[DFT-PBEsol] SiSe2 (space group I-42d), at 3 GPa: atomic volume = 22.8 Å³ per atom; vs measured: SiSe2 (Ibam) at ambient pressure: volume 28.25 Å³/atom (diffraction)
[DFT-HSE06] Cu2CdSiSe4 (space group Pmn21), -1% uniaxial strain along [100]: theoretical lowest direct bandgap = 1.607 eV, elastic strain energy = 0.497 meV/atom, stress along the uniaxial loading direction (positive for tension) = -0.700 GPa
[MACE-MPA-0 (machine-learned potential)] AuInAg2 (space group P4mm): atomic volume = 19.4 Å³ per atom
[DFT-r2SCAN] Mg3ZnSe4 (space group P-43m), P = 10 GPa: static dielectric constant ε0 = 6.5
[DFT-r2SCAN] Ta2O5 (tantalum pentoxide) (space group Pmmn), uniaxial [010] strain of -3%: longest O bond length in the first coordination shell = 2.145 Å, average transverse strain = 1.060 %
[DFT (LDA)] MgHf2Pd3 (space group P4/mmm): average DOS within approximately ±0.2 eV of the Fermi level = 0.713 states/eV per atom
[MACE-MPA-0 (machine-learned potential)] γ-lead tetragermanate: atomic volume = 13.2 Å³ per atom; vs measured: volume 12.59 Å³/atom (diffraction)
[DFT-PBEsol] YNbO4 (yttrium niobate) (space group I41/amd): static dielectric constant ε0 = 13.0
[DFT-r2SCAN] Rb2Pd3Se4 (space group Fmmm): me* = 0.71 m0
[DFT-PBEsol] Bi2SO6 (space group Ccce): me* = 0.58 m0
[DFT-PBEsol] ScAg4Al (space group F-43m), at the lattice parameters of ScCu4Al: average DOS within approximately ±0.2 eV of the Fermi level = 0.240 states/eV per atom
[BEEF-vdW] Ta2WGe2Si4 (space group C222): average DOS within approximately ±0.2 eV of the Fermi level = 0.230 states/eV per atom
[optB88-vdW] SrSn2As2 (space group R-3m): formation energy from the elements = -0.60 eV per atom
[DFT-r2SCAN] alpha-zinc diphosphide, uniaxial [001] strain of -1.5%: static dielectric constant ε0 = 9.9; vs measured: unstrained ZnP2 (P21/c): static permittivity 10.1 (along b)
[DFT-r2SCAN] CaCdSi (space group P4/nmm): atomic volume = 23.2 Å³ per atom
[DFT-r2SCAN] ScSe (scandium monoselenide) (space group P-6m2) (remark: without LO-TO splitting): highest Γ-point phonon frequency = 239 cm-1
[HISS] MgMnPd4Au2N2 (space group I4/mmm) (remark: not the ground state): atomic volume = 13.9 Å³ per atom
[DFT (LDA)] K3Br2Cl (space group Cmcm) (remark: doubtful: it includes the strain energy of another functional's geometry): formation energy from the elements = -2.00 eV per atom
[DFT-PBEsol] Ga2SiTe (space group I-42d), uniaxial [001] strain of +2% (remark: doubtful): static dielectric constant ε0 = 17.1
[DFT-HSE06] IrNi2MgB (space group P4/mmm), at the lattice parameters of IrNi2InB: theoretical band gap = 0.00 eV
[LAK] Li2Na2SeTe (space group P4mm) (remark: doubtful): direction-averaged hole mass mh (harmonic mean) = 0.676 m0
[MS0] NaLiSn2Br6 (space group R3): me* = 0.81 m0
[DFT (LDA)] MgSnAsSb (space group R3m): formation energy from the elements = -0.19 eV per atom
[DFT-PBEsol] InPO4 (indium phosphate) (space group Cmmm), sheared by +1.8% between the [010] and [100] axes: theoretical band gap = 1.11 eV; vs measured: unstrained InPO4 (Cmcm): band gap 3.8 eV